{"compound": "ordered GaTe0.5Se0.5", "system": "nanosheet", "method": "HSE06+D3(BJ)", "ionization energy [eV]": 5.74}
{"compound": "Ba2ScGaO4F2", "space_group": "I4/mmm", "method": "LDA", "density [g/cm³]": 6.265, "mean distance to the nearest neighbour [Å]": 2.146, "lattice constant a [Å]": 5.634, "lattice constant c [Å]": 8.206, "mean distance from Ga to its 6 nearest neighbours [Å]": 1.974, "mean distance from Sc to its 6 nearest neighbours [Å]": 2.049}
{"compound": "CaCdBiF", "space_group": "P4/nmm", "system": "Sn_Bi center, sublattice concentration 1/8", "method": "MACE-MPA-0 (machine-learned potential)", "substitution energy [eV]": 0.14}
{"compound": "HfZr3CN3", "space_group": "Amm2", "system": "neutral N-on-C antisite, 32-atom cell, from the pure elements", "method": "PBEsol", "formation energy [eV]": -1.74}
{"compound": "ordered CsMg0.5Cd0.5Br3", "space_group": "P-3m1", "method": "PBEsol", "density [g/cm³]": 4.460, "mean distance to the nearest neighbour [Å]": 2.908, "lattice constant a [Å]": 7.584, "lattice constant c [Å]": 6.593, "mean distance from Cd to its 6 nearest neighbours [Å]": 2.756, "mean distance from Mg to its 6 nearest neighbours [Å]": 2.677}
{"compound": "CSi2O6", "space_group": "C2", "system": "neutral V_Si center, vs. pure elements, 36 atoms/cell", "method": "PBEsol", "formation energy [eV]": 14.77}
{"compound": "ordered HgS0.2Se0.8(11-20) surface", "space_group": "R3m", "system": "8.6 Å thick film", "method": "r2SCAN", "electron affinity [eV]": 4.70}
{"compound": "ordered AgAl0.25In0.75Te2", "space_group": "C2", "method": "PET-OMat-S (machine-learned potential)", "formation energy [eV/atom]": -0.32}
{"compound": "HfNbN2", "space_group": "P4/mmm", "method": "SevenNet-l3i5 (machine-learned potential)", "highest zone-centre vibration of the computed cell [cm⁻¹]": 499.3}
{"compound": "Ta2NbN3", "space_group": "P3", "method": "PBEsol", "density of states within about 0.4 eV of the Fermi level [states/eV per atom]": 0.116}
{"compound": "B20 CrSi(001) surface", "system": "4.5 Å thick film", "method": "PBEsol", "remark": "doubtful", "density of states within about 0.2 eV of the Fermi level [states/eV per atom]": 0.593}
{"compound": "SnSe", "system": "(110) thin film, thickness ≈ 11 Å", "method": "r2SCAN", "remark": "doubtful: the k-mesh, or the interpolation on it, may be too coarse", "work function [eV]": 4.08}
{"compound": "CdSiCTe(11-20) surface", "space_group": "R3m", "system": "3.9 Å thick film", "method": "PBEsol", "ionization energy [eV]": 5.41}
{"compound": "YSc2N3(010) surface", "space_group": "Immm", "system": "4.7 Å thick film", "method": "PBE", "mean distance to the nearest neighbour [Å]": 2.172, "distance between the film's outermost nuclei [Å]": 2.567, "shortest distance between two atoms [Å]": 2.119}
{"compound": "LaSe", "system": "(110) film, about 8 Å thick, with Y for the outermost La", "method": "PBEsol", "density of states within about 0.2 eV of the Fermi level [states/eV per atom]": 0.612}
{"compound": "ordered In0.5Al0.5P0.5Sb0.5", "space_group": "R3m", "method": "B3LYP", "calculated widest gap near the Fermi level [eV]": 1.375, "calculated gap between filled and empty levels [eV]": 1.375}
{"compound": "AlInGa4As6", "space_group": "C222", "method": "PET-MAD-S 1.6 (machine-learned potential)", "volume [Å³/atom]": 23.7}
{"compound": "monoclinic ZrO2", "space_group": "P21/c", "method": "LDA", "calculated band gap [eV]": 3.56, "observed": "band gap = 5.3 eV"}
{"compound": "CdZnSeTe", "space_group": "P3m1", "system": "Ag substituting for Cd (next to 4 Te), 1 in 8", "method": "PBE", "remark": "doubtful: the moment doesn't fit the electron count, so bands are partly filled on this k-mesh", "calculated gap between filled and empty levels [eV]": 0.000}
{"compound": "hcp Tc(10-10) surface", "system": "9.4 Å thick film", "method": "r2SCAN+rVV10", "work function [eV]": 4.51, "observed": "Tc (P63/mmc): work function = 4.88 eV (polycrystal)"}
{"compound": "SnSSe", "space_group": "Cm", "method": "PBE+rVV10L", "hole mass (harmonic mean over directions) [m_e]": 0.642}
{"compound": "diamond-cubic Ge", "space_group": "Fd-3m", "system": "(001) surface, 14.4 Å film, hydrogen-capped", "method": "HSE06", "electron affinity [eV]": 3.65}
{"compound": "ordered Ta0.25Nb0.75N", "space_group": "Pmm2", "system": "neutral V_Nb center (site 3 of 3), vs. pure elements, 32 atoms/cell", "method": "rev-vdW-DF2", "remark": "doubtful: it includes the strain energy of another functional's geometry", "formation energy [eV]": 2.32}
{"compound": "CdMg4SeTe4", "space_group": "R-3m", "method": "r2SCAN+D3(BJ)", "density of states within about 0.4 eV of the Fermi level [states/eV per atom]": 0.056}
{"compound": "rock-salt ScS", "system": "neutral V_S center, 32 atoms/cell", "method": "PBE", "density of states within about 0.4 eV of the Fermi level [states/eV per atom]": 0.561}
{"compound": "SiO2", "system": "(0001) film, about 13 Å thick", "method": "HSE06@PBE", "calculated band gap [eV]": 5.72}
{"compound": "ordered Sn1.5Ge0.5C", "space_group": "P63mc", "system": "Ga_Sn center (next to 4 C), doped with 5.56% gallium", "method": "LDA", "density of states within about 0.4 eV of the Fermi level [states/eV per atom]": 0.140}
{"compound": "HfZr2CN2", "space_group": "P-3m1", "system": "S_C center, sublattice concentration 1/4", "method": "PBEsol", "density of states within about 0.4 eV of the Fermi level [states/eV per atom]": 0.295}
{"compound": "LaB2C2", "space_group": "P4/mbm", "method": "PBEsol", "volume [Å³/atom]": 11.3, "observed": "volume = 11.55 Å³/atom (diffraction)"}
{"compound": "Sn2GeSTe2", "space_group": "P3m1", "system": "neutral V_Sn center (3-fold site), 24 atoms/cell", "method": "PBE", "mean outward shift of the defect site's first shell of neighbours [Å]": 0.305, "largest shift of a host atom [Å]": 0.363}
{"compound": "Ti2CrN3(10-10) surface", "space_group": "P-3m1", "system": "7.7 Å thick film", "method": "PBEsol", "remark": "doubtful: the result may have an error that comes from the set-up or the analysis", "largest spin moment on one atom [μB]": 1.572}
{"compound": "In2GaAs3", "space_group": "Cm", "system": "neutral Ga-on-As antisite (next to 2 Ga and 2 In), under -1% of biaxial strain in the (001) plane, 30-atom cell, from the pure elements", "method": "PBE", "remark": "doubtful", "formation energy [eV]": 1.67}